DFT results

* La2Mn2Si2N (space group C2/m): DFT-r2SCAN bulk modulus 86 GPa
* In3Te (space group R-3m), (10-14) surface: r²SCAN+rVV10 surface energy 0.40 J/m2
* Zn5Se4S (space group I-4): r²SCAN+rVV10 change of the mean refractive index with pressure -2.04 10⁻³ per GPa, largest stress-optic coefficient 21.3 per TPa, largest acousto-optic figure of merit for longitudinal sound 4.80 10⁻¹⁵ s³/kg, largest Brillouin figure n⁷p²/ρv 31.6 10⁻⁹ m² s/kg
* CsTlCaO3 (space group C2/c): DD-r²SCANH with spin-orbit coupling calculated band gap 3.70 eV
* ZrSn2 (space group Fddd): DFT-r2SCAN shear modulus 61 GPa, Young's modulus 151 GPa
* Ga2ZrO5 (space group Pnma): DFT-r2SCAN electronic permittivity by r2SCAN 4.30
* Sr2Bi2Se5 (space group P-3m1): DFT-HSE06 calculated least direct gap 1.14 eV
* Ho5SiS5 (space group Cm): DFT-r2SCAN bulk modulus 73 GPa
* Zn3Te2Se (space group Imm2), temperature: 900, bands: hse06, carriers: holes, doping: 19: AMSET without the carriers' screening of phonons (r²SCAN's bands fitted to HSE06's, with spin-orbit coupling) Seebeck coefficient with 10¹⁹ holes per cm³ at 900 K by AMSET 425 μV/K, peak power factor with holes at 900 K by AMSET 17.1 μW/(cm K²), peak power factor with holes at 900 K by AMSET along the best axis 22.9 μW/(cm K²), ratio of the best axis's peak power factor with holes at 900 K by AMSET to the worst axis's at that doping 1.8, peak figure of merit with holes at 900 K for an assumed lattice 0.82
* Y4GeSe3 (space group I4/mmm): DFT-r2SCAN resistivity at 300 K of a square wire 8 nm wide in r2SCAN, with any correction for spin-orbit coupling 36.4 μΩ cm, Drude lifetime of the electrons at 300 K in r2SCAN, with any correction for spin-orbit coupling 11.0 fs, phonon-limited resistivity at 77 K by Ziman's formula 3.67 μΩ cm, plasma energy in r2SCAN, with any correction for spin-orbit coupling 4.42 eV, rise of the phonon-limited resistivity with temperature at 300 K in r2SCAN, with any correction for spin-orbit coupling 0.358 % per K, ratio of the highest to the lowest resistivity by direction in r2SCAN, with any correction for spin-orbit coupling 1.27
* La2Ni4CuSb3 (space group P-4m2): DFT-r2SCAN volume 19.1 Å³/atom
* K2Zn6O7 (space group P42/mnm): DFT-HSE06 calculated least direct gap 2.56 eV
* CrSb2S4Br (space group C2/m), (001) surface plane: DFT-r2SCAN ionization energy 6.41 eV
* CuMg30MnO32 (space group P4/mmm): r²SCAN+U formation energy -2.94 eV/atom
* CrGeO4 (space group I41md): r²SCAN+U, at 300 K with vibrations volume at 300 K with vibrations by r2SCAN+U 9.49 Å³ per atom
* Ag3BO3 (silver(I) orthoborate) (space group R-3c): r²SCAN+rVV10 density 6.85 g/cm³, energy above competing phases 2 meV/atom, cohesive energy 4.50 eV/atom
* CaLa2C (space group P-3m1): DFT-PBEsol shear modulus 12 GPa, Young's modulus 32 GPa
* CrAu4 (space group I4/m), (231) surface plane: DFT-r2SCAN work function 4.94 eV
* cotunnite-type calcium dihydride (space group Pnma), (011) surface plane: r²SCAN+rVV10 surface energy 0.80 J/m2
* MnGeF6 (space group Fm-3m): DFT-HSE06 birefringence at 193 nm on HSE06's bands 0.063, refractive index at 193 nm on HSE06's bands 1.54
* YCuTe2 (space group P3m1), temperature: 600, bands: hse06, carriers: electrons, doping: 19: AMSET without the carriers' screening of phonons (r²SCAN's bands fitted to HSE06's, with spin-orbit coupling) Seebeck coefficient with 10¹⁹ electrons per cm³ at 600 K by AMSET -478 μV/K, peak power factor with electrons at 600 K by AMSET 44.9 μW/(cm K²), peak power factor with electrons at 600 K by AMSET along the best axis 66.7 μW/(cm K²), ratio of the best axis's peak power factor with electrons at 600 K by AMSET to the worst axis's at that doping 30.2, peak figure of merit with electrons at 600 K for an assumed lattice 1.19
* double perovskite Ca2AlTaO6: r²SCANh, of the electrons alone, at long wavelengths birefringence 0.013, refractive index 1.959
* CdAlAsSe (space group R3m), (11-20) surface plane: DFT-r2SCAN surface energy 0.53 J/m2
* NbI3Cl (space group C2/m): r²SCAN+rVV10 formation energy -0.80 eV/atom
* ZrGeTe4 (space group Cmc21): r²SCAN+rVV10 lattice thermal conductivity in its best direction at 300 K by the Boltzmann equation in r2SCAN 7.41 W/(m K)
* NbRhSb (space group F-43m), (331) surface: DFT-r2SCAN surface energy 1.17 J/m2
* BaZn2(AsO4)2 (space group P21/c): DFT-r2SCAN volume 16.0 Å³/atom; vs measured: volume 15.90 Å³/atom (diffraction)
* AgZnGaS3 (space group Cm): Boltzmann equation in r²SCAN share of the lattice thermal conductivity that is tunnelling between modes at 300 K by the Boltzmann equation in r2SCAN 2.78 %, ratio of the best direction's lattice thermal conductivity to the worst's at 300 K by the Boltzmann equation in r2SCAN 1.43, lattice thermal conductivity in its worst direction at 300 K by the Boltzmann equation in r2SCAN 2.60 W/(m K), mean width of the phonons, as a share of their frequency, at 300 K by the Boltzmann equation in r2SCAN 2.76 %, mean lattice thermal conductivity at 300 K by the Boltzmann equation in r2SCAN 3.15 W/(m K)
* AgIn3P2Te2 (space group P-4m2): DFT-HSE06 volume 29.6 Å³/atom
* Y6Ni2Rh (space group Immm): DFT-r2SCAN bulk modulus 65 GPa
* ZrPd2 (space group Immm), (112) surface plane: r²SCAN+rVV10 work function 3.95 eV
* Zn2CoTa2O8 (space group C2/c): DFT-r2SCAN formation energy -2.36 eV/atom